First-principles data

RbInAsH (P63mc) by PBEsol => average volume per atom 25.6 Å3/atom
Ni3HgAl2 (P4/mmm) by r2SCAN => average volume per atom 12.9 Å3/atom
Hf2CoPt (P21/m) by MACE-MPA-0 (machine-learned potential) => average volume per atom 17.4 Å3/atom
Ag2Au2SnGeO4 (C2), 1 + 1 superlattice by PBEsol => average volume per atom 15.8 Å3/atom
MgNbFeCo (P4/nmm), 1/1 superlattice by HSE06 => average volume per atom 13.2 Å3/atom
Nb6AlSb (Pm-3), 1/1 superlattice by OFR2 => average volume per atom 17.6 Å3/atom
LaCuAuGa2 (I-4m2) by vdW-DF3-opt2 => average volume per atom 19.6 Å3/atom
PtSnO (Pca21) by PBEsol => average volume per atom 15.9 Å3/atom
UCo4Sn (F-43m) by OFR2 => average volume per atom 13.4 Å3/atom
Zr2Mn2Zn6CuHg (R3m), 1 + 1 superlattice by r2SCAN => average volume per atom 15.6 Å3/atom
Hf2Rh3 (I4/mmm) by PET-OMAD-S (machine-learned potential) => average volume per atom 16.3 Å3/atom
Al2SeSBrCl (Pm), 2/2 superlattice by r2SCAN+D3(BJ) => average volume per atom 25.2 Å3/atom
Ti4WRu3 (P4/mmm) by r2SCAN+SOC => average volume per atom 14.8 Å3/atom
TiN (P-62m) by vdW-DF3-opt2 => average volume per atom 10.4 Å3/atom; vs measured: TiN (Fm-3m): volume = 9.51 Å³/atom (diffraction)
Cr2TiTe2Se2 (Cm), 1/1 superlattice by PET-OMat-S (machine-learned potential) => average volume per atom 22.4 Å3/atom
HfZrCoNi (Amm2) by r2SCAN+rVV10 => average volume per atom 15.8 Å3/atom